Simulation summary

crystal, space group, system, theory, remark, result, observed
monoclinic YScGeO5, C2/c, -, r2SCAN+D3(BJ)-ATM, doubtful: it includes the strain energy of another functional's geometry, formation energy from the elements -3.14 eV/atom, -
tetragonal Zr4WCr, P4/mmm, -, BLYP, doubtful: it includes the strain energy of another functional's geometry, formation energy from the elements 0.13 eV/atom, -
orthorhombic Sc2InN3, Immm, -0.8% biaxial strain in the (010) plane, r2SCAN, without LO-TO splitting, ω_max(Γ) 577 1/cm, -
monoclinic SrGa4S7, C2/c, -, r2SCAN+rVV10, -, calculated energy gap 2.30 eV, -
β-Si3N4, P63/m, +1.12% shear strain between [0001] and [11-20], PBEsol, without LO-TO splitting, ω_max(Γ) 1040 1/cm, unstrained Si3N4 (P63/m): highest zone-centre phonon = 1047 cm⁻¹ (Raman)
B1 indium(III) arsenide, -, -, vdW-DF3-opt2, -, cell volume per atom 23.3 A^3/atom, InAs (F-43m): volume = 27.79 Å³/atom (diffraction)
V5Mg, Cmmm, -, HSE06, -, cell volume per atom 14.1 A^3/atom, -
cubic SrLaAgIn, F-43m, -, vdW-DF-cx, -, density of electronic states g(E) within roughly 0.2 eV on either side of the Fermi level 0.718 states/eV per atom; average v_F 4.244 10⁵ m/s, -
Hf2CrMn3, R-3m, +0.75% uniaxial strain along [1-100], r2SCAN, doubtful, lowest zone-centre optic mode frequency (negative when imaginary) 136.7 1/cm, -
TaMo2, Fd-3m, -, PET-MAD-S 1.6 (machine-learned potential), -, formation energy from the elements -0.08 eV/atom, -
hexagonal ZrTiBSe, P-6m2, on the lattice of ZrTiCSe, LDA, -, calculated energy gap 0.00 eV, -
V2Mn3Al, P4/mmm, -, PBEsol+SOC, doubtful, net spin moment 0.43 μB per atom, -
tetragonal MgCdSn2Sb4, I-4, -, HSE06, -, cell volume per atom 34.8 A^3/atom, -
C11b Ti2Pd, -, -, HSE06, -, cell volume per atom 15.9 A^3/atom, volume = 16.00 Å³/atom (diffraction)
BaPbSO6, P312, -, r2SCAN, -, D_calc 5.945 g/cm³; average nearest-neighbour interatomic distance 1.854 Å; lattice parameter a 5.218 Å; c lattice constant 5.599 Å; ⟨d⟩ from the Ba site to its 6 NNs 2.684 Å, -
SrAgI2Br, C2, -, GW (G₀W₀@r2SCAN), -, calculated energy gap 4.34 eV, -
tetragonal Cu2InAlS4, I-42m, on the lattice of Cu2GaAlS4, PET-OMAD-S (machine-learned potential), without LO-TO splitting, ω_max(Γ) 496 1/cm, -
Ga4N3P, P-43m, on the lattice of Al4N3P, r2SCANh, -, calculated smallest valence-to-conduction band gap at the same k-point 0.754 eV, -
AlB2-type magnesium diboride, P6/mmm, -3% uniaxial strain along [11-20], HSE06, doubtful, strain energy 10.32 meV atom⁻¹, -
trigonal thallous selenide, P-3m1, -, r2SCAN-L, doubtful: so small a gap may close between the k-points, calculated energy gap 0.04 eV, -
orthorhombic HfSiGe2O8, Cmm2, -, PBEsol, -, static ε_r 19.9, -
CdTl4P4S, R3m, at 1 GPa, PBEsol, without LO-TO splitting, ω_max(Γ) 312 1/cm, -
tetragonal SrCu2SiS4, I-42m, -, HSE06, -, calculated smallest valence-to-conduction band gap at the same k-point 2.555 eV; orientationally averaged effective hole mass (harmonic average) 0.690 mₑ, "SrCu2SiS4 (P31): smallest direct gap = 3.4 eV (powder, diffuse reflectance)"
tetragonal LaRu2In2C, P4/mmm, -, r2SCAN-L, -, density of electronic states g(E) within roughly 0.2 eV on either side of the Fermi level 0.565 states/eV per atom, -